First-principles data

Calculations on BaMnAu2 [P4/mmm] (+1% biaxial strain in the (110) plane) with DFT (PBEsol) yield an electronic DOS in a window of about ±0.2 eV centered on the Fermi energy of 0.672 states/eV per atom, a ⟨v$_F$⟩ of 4.762 10⁵ m/s, a DOS spin polarization near E$_F$ of -42.02 %, a maximum local spin moment of 3.882 Bohr magnetons, an E$_{strain}$ of 1.820 meV/atom and an avg. in-plane stress (+ = tension) of 1.399 GPa.
With WC, we obtain for WMo$_5$ [P2/m] a calculated electronic band gap of 0.00 eV.
Calculations on Cr$_2$GaAs [P2$_1$] with DFT (PBEsol) yield an electronic DOS in a window of about ±0.2 eV centered on the Fermi energy of 0.927 states/eV per atom, a DOS spin polarization near E$_F$ of 21.51 % and a maximum local spin moment of 1.220 Bohr magnetons.
Calculations on Cd$_6$Se$_5$Te [R3] with bond-order (force field) yield a G$_{Hill}$ of 14.28 GPa, an E$_{VRH}$ of 38.41 GPa, a single-crystal elastic constant C11 of 61.05 GPa, a single-crystal elastic constant C12 of 32.22 GPa, a single-crystal elastic constant C13 of 28.23 GPa and a single-crystal elastic constant C33 of 72.85 GPa.
In the lab, CdTe (F-43m) at ambient pressure shows a volume of 34.01 Å³/atom (diffraction). Calculations on wurtzite CdTe (at 1.5 GPa) with vdW-DF-cx yield a mean atomic volume of 33.2 Å³ per atom.
In the lab, Ni (Fm-3m) shows a saturation moment per atom of 0.6 μB (bulk). With RPBE, we obtain for Ni [Fm-3m] a net spin moment of 0.67 μB per atom.
With DFT (PBE), we obtain for LaYCr$_2$O$_6$ [R3] (at 2.5 GPa) a volumetric strain of -1.557 %.
With DFT (r2SCAN), we obtain for BaSrHfSnO6 [Pmmm] (-1.6% uniaxial strain along [010]) a mean atomic volume of 13.9 Å³ per atom.
Calculations on NiZnSe$_2$ [R$\bar{3}$m] ((0001) in-plane biaxial strain of -2.4%) with DFT (r2SCAN) yield a mean atomic volume of 16.5 Å³ per atom.
With r2SCAN+rVV10, we obtain for W$_2$Ti$_2$Se$_7$Te [P3m1] (remark: doubtful: it includes the strain energy of another functional's geometry) a formation energy of -0.80 eV/atom.
Calculations on FePt2Cu [Pmmm] (+2% uniaxial strain along [010], other dimensions held) with CHGNet 0.3.0 (machine-learned potential) yield an E$_{strain}$ of 2.772 meV/atom and a uniaxial stress σ (positive in tension) of 3.322 GPa.
Calculations on Li$_9$Sn$_4$ [P6$_3$/mmc] ((0001) in-plane biaxial strain of +1.6%) with PW91 yield a calculated electronic band gap of 0.00 eV.
Calculations on Ga$_4$PAs$_2$Sb [Cm] with DFT (PBEsol) (remark: doubtful) yield a G$_{Hill}$ of 39.65 GPa, an E$_{VRH}$ of 98.80 GPa, a ν (Hill average) of 0.246, a hardness (Vickers, empirical estimate) of 5.987 GPa, a longitudinal acoustic velocity (polycrystalline average) of 4.775 km/s and an isotropic aggregate V$_S$ of 2.772 km/s.
With r2SCAN+rVV10, we obtain for GeBiSbSe$_4$ [R3m] a formation energy of -0.29 eV/atom.
With DFT (r2SCAN), we obtain for CoV$_2$Se$_4$ [C2/m] a calculated electronic band gap of 0.00 eV.
With DFT-LDA, we obtain for Ga$_2$Al$_2$PAs$_3$ [P$\bar{4}$m2] ((001) in-plane biaxial strain of +1%) a harmonic average of the effective mass of holes over crystal directions of 0.190 m_0.